DFT results

vdW-DF-C09 gives ZnPbAsSb (Cc) a cell volume per atom of 30 Å3/atom.
hybrid DFT (HSE06) gives titanium hafnium niobium carbide (TiHf2Nb3C3) (R3) a cell volume per atom of 14 Å3/atom.
DFT (r2SCAN) predicts that calcium indium lead bromide (CaIn2PbBr6) (R3) has a cell volume per atom of 37 Å3/atom.
DFT (LDA) gives TlSe-type In0.5Ga0.5Te (at 1 GPa) a cell volume per atom of 27 Å3/atom.
DFT (PBEsol) gives BeCdSi2As4 (I-4) (-1.5% uniaxial strain along [001]) a cell volume per atom of 21 Å3/atom.
DFT (PBEsol) gives silver lead chloride (Ag2PbCl4) (C2/m) a cell volume per atom of 27 Å3/atom.
CHGNet 0.3.0 (machine-learned potential) gives the Sc-Ti compound ScTi3 (P63/mmc) a cell volume per atom of 19 Å3/atom.
r²SCAN+SOC predicts that NbIr2 (I4/mmm) has a cell volume per atom of 16 Å3/atom.
DFT (PBEsol) predicts that zirconium titanium nitride (ZrTi2N3) (R32) has a cell volume per atom of 10 Å3/atom.
Measurements on Pt2Si (I4/mmm) find a volume of 15.49 Å³/atom (diffraction). DFT (LDA) predicts that alpha-Pt2Si has a cell volume per atom of 15 Å3/atom.
Experimentally, unstrained CdSe (P63mc) has a volume of 28.05 Å³/atom (diffraction). bond-order (force field) predicts that zinc-blende CdSe (+1% biaxial strain in the (110) plane) has a cell volume per atom of 28 Å3/atom.
DFT (PBEsol) predicts that the Ti-W-Al compound Ti2WAl (Fm-3m) has a cell volume per atom of 16 Å3/atom.
PET-OMat-S (machine-learned potential) gives Na2Li2HfO4 (C2/m) a cell volume per atom of 12 Å3/atom.
As measured, BaTiS3 (P63/mmc) has a volume of 22.92 Å³/atom (diffraction). DFT (PBEsol) predicts that barium titanium sulfide (BaTiS3) (C2/m) has a cell volume per atom of 22 Å3/atom.
BLYP gives Sc2BiSbO8 (Cmmm) a cell volume per atom of 14 Å3/atom.
DFT (r2SCAN) predicts that ordered Zr0.5Ti0.5AuAl (C2/m) has a cell volume per atom of 17 Å3/atom.
optB88-vdW predicts that radium barium selenide (RaBaSe2) (R-3m) has a cell volume per atom of 38 Å3/atom.
MACE-MPA-0 (machine-learned potential) gives the Ni-Rh compound Ni3Rh (Pm-3m) a cell volume per atom of 12 Å3/atom.
MACE-MPA-0 (machine-learned potential) gives MgGeBi2 (I-42d) a cell volume per atom of 35 Å3/atom.
SevenNet-0 (machine-learned potential) gives MgOF (C2/m) a cell volume per atom of 10 Å3/atom.
PET-OMat-S (machine-learned potential) predicts that Ga5N2AsSb2 (R3m) has a cell volume per atom of 21 Å3/atom.
DFT (PBEsol) gives MoSiB4 (Immm) a cell volume per atom of 9 Å3/atom.
hybrid DFT (HSE06) predicts that Ta3Nb3CN2 (P3m1) has a cell volume per atom of 14 Å3/atom.
DFT (LDA) gives GaAl3N3P (Cm) a cell volume per atom of 13 Å3/atom.
DFT (r2SCAN) gives ordered Cs0.5Rb0.5NaSe (P4mm) a cell volume per atom of 33 Å3/atom.
hybrid DFT (HSE06) predicts that hafnium palladium copper silicide (HfPdCuSi2) (I-4m2) has a cell volume per atom of 15 Å3/atom.
PET-OMAD-S+D3(BJ) (machine-learned potential) gives HgSb2Se2Cl2 (C2/m) (+1.6% biaxial strain in the (001) plane) a cell volume per atom of 26 Å3/atom.
hybrid DFT (HSE06) gives the Hf-Mo compound Hf3Mo (Immm) a cell volume per atom of 21 Å3/atom.
DFT (r2SCAN) gives wurtzite BeTe (P63mc) a cell volume per atom of 23 Å3/atom.
PET-OMat-S (machine-learned potential) gives Na3CrH6 (R-3) a cell volume per atom of 12 Å3/atom.
hybrid DFT (HSE06) predicts that the Pt-Ag-Cu compound Pt3Ag2Cu (P-3m1) (+2% uniaxial strain along [11-20]) has a cell volume per atom of 15 Å3/atom.
DFT (r2SCAN) predicts that strontium yttrium ruthenium silicide (SrYRu2Si2) (P4mm) has a cell volume per atom of 21 Å3/atom.